First-principles data

Zr2N2S (P-3m1), -0.8% uniaxial strain along [0001]; r²SCAN; volume: 14.5 Å³/atom [measured: unstrained Zr2N2S (P-3m1): volume 14.43 Å³/atom (diffraction)]
TaNbSi2C4 (P3m1); HSE12s; volume: 12.1 Å³/atom
Cd6 Se1 Te5 (Cm); bond-order (force field); volume: 32.9 Å³/atom
Co2 La1 Lu1 Si2 (Imma); HISS; volume: 18.4 Å³/atom
Ir2 Ni1 Pt1 (I-4m2), +1.5% equibiaxial strain in (001); PBEsol; volume: 13.6 Å³/atom
Hf1 Pt1 S6 W1 (P3m1); rVV10; volume: 20.3 Å³/atom
zincblende cadmium selenide; r²SCAN; volume: 28.9 Å³/atom [measured: CdSe (P63mc): volume 28.05 Å³/atom (diffraction)]
HfAgCuIn (F-43m); PBEsol; volume: 17.2 Å³/atom
Mg2Ti2Au2AgZn (P-4m2); HSE06; volume: 16.9 Å³/atom
Al2 Mg2 Se1 Te4 (P-3m1), -0.5% [1-100] uniaxial strain; PET-OMAD-S+D3(BJ) (machine-learned potential); volume: 26.6 Å³/atom
Pd5 Sn7 (I4mm); HSE06; volume: 20.9 Å³/atom
GdAgO2 (R-3m); MACE-MPA-0 (machine-learned potential); volume: 17.7 Å³/atom
scheelite zirconium germanate, +0.8% equibiaxial strain in (100); PBEsol; volume: 10.5 Å³/atom [measured: unstrained ZrGeO4 (I41/a): volume 10.41 Å³/atom (diffraction)]
LaRhAs (P63/mmc); r²SCAN; volume: 22.0 Å³/atom [measured: LaRhAs (I41md): volume 21.84 Å³/atom (diffraction)]
Li1 Na1 Sc2 Te4 (I-4); r²SCAN; volume: 36.4 Å³/atom
aluminium vanadate (AlVO4) (C2/m); r2SCAN+rVV10; volume: 10.5 Å³/atom
Al3 Pt1 Ta1 Ti1 (Amm2); MACE-MPA-0 (machine-learned potential); volume: 15.7 Å³/atom
Ca2PdSi (Amm2); LAK; volume: 25.4 Å³/atom
LaYPtGe (Amm2); HSE06; volume: 24.7 Å³/atom
Mo2 Ni1 Ru1 (I4/mmm); PET-OMat-S (machine-learned potential); volume: 14.0 Å³/atom
Ga1 In1 P1 Sb1 (Pm); r²SCAN; volume: 27.1 Å³/atom
stibnite Sb2S3 (Pnma); r2SCAN+D3(BJ); volume: 24.6 Å³/atom [measured: volume 24.38 Å³/atom (293 K, diffraction)]
Au1 Cu1 Lu10 (I4/mmm); HSE06; volume: 27.8 Å³/atom
Ba2CaCl6 (P-62m); r²SCAN; volume: 26.8 Å³/atom